Simulation summary

MgHgTe2 [P3m1]
functional: HSE06
theoretical band gap E_g: 1.00 eV

HfZrMoTe6 [P3m1]
functional: HSE06
theoretical band gap E_g: 0.00 eV

monoclinic AuAsO4 [C2/c]
functional: r2SCAN+D3(BJ)-ATM
theoretical band gap E_g: 2.40 eV

tetragonal MnPt8 [I4/mmm], sheared by +4.5% between the [100] and [001] axes
functional: HISS
theoretical band gap E_g: 0.00 eV

tetragonal TaNbCo2Si2 [P-4m2]
functional: HSE06
theoretical band gap E_g: 1.71 eV

hexagonal MnGa2 [P6/mmm]
functional: rev-vdW-DF2
theoretical band gap E_g: 0.00 eV

tetragonal CaTl2SnSe4 [I-42m]
functional: HSE06
theoretical band gap E_g: 1.41 eV

cubic CuTiF6 [Fm-3m]
functional: MS2
theoretical band gap E_g: 0.00 eV

In3BN2P2 [P-4m2], -1.5% biaxial strain in the (001) plane
functional: HSE06
theoretical band gap E_g: 0.00 eV

tetragonal Zr2As [P4/nmm]
functional: optB86b-vdW
theoretical band gap E_g: 0.00 eV

tetragonal MnFeTe2 [P-4m2]
functional: vdW-DF-cx
theoretical band gap E_g: 0.00 eV

CaCd3Zn [I4mm]
functional: HSE06
theoretical band gap E_g: 0.00 eV

monoclinic ordered Cs0.75Rb1.25S [Pm]
functional: r2SCAN+D3(BJ)
theoretical band gap E_g: 2.49 eV

trigonal ZnAgCl3 [P-31m]
functional: GW (G0W0 from r2SCAN)
theoretical band gap E_g: 4.47 eV

WTe2 [R3m], +3% biaxial strain in the (0001) plane, other dimensions held
functional: LDA
theoretical band gap E_g: 0.58 eV
experiment: WTe2 (1T', 6-layer polytype): band gap 0.06 eV (quantum spin Hall monolayer on bilayer graphene/6H-SiC, ARPES)

rhombohedral Pt3S8 [R-3]
functional: HISS
theoretical band gap E_g: 0.00 eV

trigonal Si5C [P3m1], (0001) biaxial strain, ε = -1.6%
functional: HSE06
theoretical band gap E_g: 0.00 eV

PbSnSSe [R-3m], -3% biaxial strain in the (0001) plane, other dimensions held
functional: HSE06
theoretical band gap E_g: 0.00 eV

triclinic Sc2Cl2I3Br [P1]
functional: HSE06+D3(BJ)
theoretical band gap E_g: 3.09 eV

AlTe [R-3m]
functional: HSE06+D3(BJ)
theoretical band gap E_g: 1.58 eV

orthorhombic Zr4NiCu [Cmmm], cell parameters taken from Zr4PdCu
functional: r2SCAN
theoretical band gap E_g: 0.00 eV

orthorhombic Cs4PdPtH4 [Cmmm]
functional: r2SCAN
theoretical band gap E_g: 1.48 eV

PbSn4SeTe4 [I4mm], +3% biaxial strain in the (100) plane, other dimensions held
functional: LDA
remark: doubtful: the gap is so narrow that the bands may be crossed or inverted
theoretical band gap E_g: 0.09 eV

SiC [I212121], at 15 GPa
functional: HSEsol
remark: doubtful: the k-points may have missed a band edge, or a crossing of bands
theoretical band gap E_g: 0.16 eV
experiment: SiC (6H, P63mc) at ambient pressure: band gap 3.0 eV (UV-Vis-NIR transmission)

tetragonal InGaB2N4 [I-42m], under uniaxial strain of +0.8% in the [001] direction
functional: HSE06
theoretical band gap E_g: 3.23 eV

InS [Pnnm], -3.6% biaxial strain in the (100) plane, other dimensions held
functional: LDA
remark: doubtful: the result may owe much to the strain of another method's geometry
theoretical band gap E_g: 1.35 eV
experiment: unstrained InS (orthorhombic, Pnnm): band gap 1.9 eV

monoclinic CaAl2O4 [P21/m]
functional: HSE06
theoretical band gap E_g: 6.92 eV

hexagonal RbScO2 [P63/mmc], +2% [1-100] uniaxial strain, lateral dimensions fixed
functional: CAM-B3LYP
theoretical band gap E_g: 8.20 eV

rhombohedral Na4RaP2 [R-3m], under uniaxial strain of -3% in the [1-100] direction
functional: N12-SX
theoretical band gap E_g: 1.38 eV

RbK5P2 [P3m1]
functional: LDA
theoretical band gap E_g: 0.19 eV

orthorhombic LaCo4Ga [Cmmm]
functional: HSE06
theoretical band gap E_g: 0.00 eV

trigonal SrCaS2O8 [P-3m1]
functional: RS-DDH
theoretical band gap E_g: 9.42 eV